hybrid DFT (HSE06) predicts that BaCsSb (space group P6_3/mmc) has a calculated Eg of 1.0 eV.
DFT (r2SCAN) predicts that TaTi2N3 (space group P6_3/mmc) has a calculated Eg of 0.0 eV.
hybrid DFT (HSE06) predicts that Y5Bi3O12 (space group Im-3m) has a calculated Eg of 3.8 eV.
B3LYP gives zinc orthotitanate (space group P4_122) a calculated Eg of 4.4 eV. In experiments on Zn2TiO4 (cubic inverse spinel, Fd-3m), the optical gap is 3.56 eV (direct Tauc plot, phase assigned within multiphase powder, diffuse reflectance Tauc plot).
hybrid DFT (HSE06) predicts that PuCsO4 (space group P2_1/c) has a calculated Eg of 3.2 eV.
hybrid DFT (HSE06) gives AlF3 (space group Fd-3m) a calculated Eg of 10.4 eV. Measurements on AlF3 (R-3c) find a band gap of 11.0 eV (approximate value).
hybrid DFT (HSE06) predicts that RuTiMgSi (space group F-43m) has a calculated Eg of 1.6 eV.
hybrid DFT (HSE06) gives Si2(CN2)N2 (space group Aea2) a calculated Eg of 5.8 eV.
G0W0 with spin-orbit coupling gives AlInO3 (space group R-3) a calculated Eg of 5.2 eV.
hybrid DFT (HSE06) predicts that TaHfKRbON3 (space group Pbca) has a calculated Eg of 3.5 eV.
hybrid DFT (HSE06) predicts that lanthanum phosphide (space group P6_3/mmc) has a calculated Eg of 0.2 eV.
DFT (r2SCAN) predicts that Ga2In2ZnO7 (space group P6_3mc) has a calculated Eg of 1.8 eV. As measured, Ga2In2ZnO7 (amorphous) has a band gap of 3.3 eV (film, nominal composition from sputtering target).
hybrid DFT (HSE06) predicts that (NO)F·3HF (space group R3) has a calculated Eg of 5.5 eV.
HSE06+D3 gives molybdenum disulfide (space group P6_3/mmc) a calculated Eg of 1.3 eV.
hybrid DFT (HSE06) gives Zn2SrSb2 (space group I4/mmm) (remark: without spin-orbit coupling) a calculated Eg of 0.1 eV. Experimentally, Zn2SrSb2 (P-3m1) has a band gap of 0.27 eV (polycrystal, thermal gap from the Seebeck maximum).
hybrid DFT (HSE06) predicts that ordered Cd0.5Zn0.5As2 (space group F222) has a calculated Eg of 1.1 eV.
DFT (r2SCAN) predicts that Co3AlSi5 (space group Imm2) has a calculated Eg of 0.0 eV.
HSEsol gives VBe2N3 (space group Cmc2_1) a calculated Eg of 3.0 eV.
DFT (r2SCAN) predicts that RuMoB (space group Pmma) has a calculated Eg of 0.0 eV.
hybrid DFT (HSE06) gives VBO4 (space group P-43n) a calculated Eg of 4.5 eV.
DFT (r2SCAN) gives W3TiN6 (space group P6_3/mcm) a calculated Eg of 0.0 eV.
hybrid DFT (HSE06) predicts that Mo2CrHg3B6P12 (space group P-62m) has a calculated Eg of 0.0 eV.
hybrid DFT (HSE06) predicts that Li2CuVS4 (space group P222) has a calculated Eg of 2.1 eV.
DFT (r2SCAN) predicts that W2TaSi4N9 (space group P3m1) (remark: without spin-orbit coupling) has a calculated Eg of 0.0 eV.
DFT (r2SCAN) gives ordered RuGe0.75Si0.25 (space group R3) (no spin) a calculated Eg of 0.2 eV.
DD-r2SCANH predicts that Ca2MgC3O9 (space group C2) has a calculated Eg of 9.5 eV.
hybrid DFT (HSE06) predicts that Sc2LaBaTlSe2S4 (space group Cmmm) has a calculated Eg of 1.4 eV.
hybrid DFT (HSE06) predicts that V4CaO11 (space group C2/m) has a calculated Eg of 3.6 eV.
hybrid DFT (HSE06) predicts that Al4Si3O12 (space group I-42d) has a calculated Eg of 7.5 eV.
hybrid DFT (HSE06) predicts that AlInCu2Se3S (space group P1) has a calculated Eg of 1.6 eV.
hybrid DFT (HSE06) gives Mg3P2 (space group P-3m1) a calculated Eg of 1.8 eV. Experiment gives Mg3P2 (Ia-3) a band gap of 1.6 eV (approximate value).
hybrid DFT (HSE06) predicts that Hf2MgN2S2 (space group R-3m) has a calculated Eg of 2.5 eV.